Within DFT (PBEsol), the (110) surface of ScInN2 [P4/mmm] (6.8 Å film) is found to have a surface energy σ of 1.07 J m⁻².
Within revPBE, a (11-20)-oriented ordered ZnS0.5Te0.5 surface [P3m1] (4.0 Å film) is found to have a surface energy σ of 0.14 J m⁻².
A 2D form of boron nitride (BN) [P-6m2] (3 layers) was studied in HSE06 hybrid DFT, where its calculated energy gap equals 5.72 eV. In experiments on BN (P-6m2), the optical gap is 5.83 eV (film, 1 layer, UV-vis absorption).
Within DFT (PBEsol), Ag2ScLi2 [C2/m] is found to have a V/N of 16.7 Å^3/atom.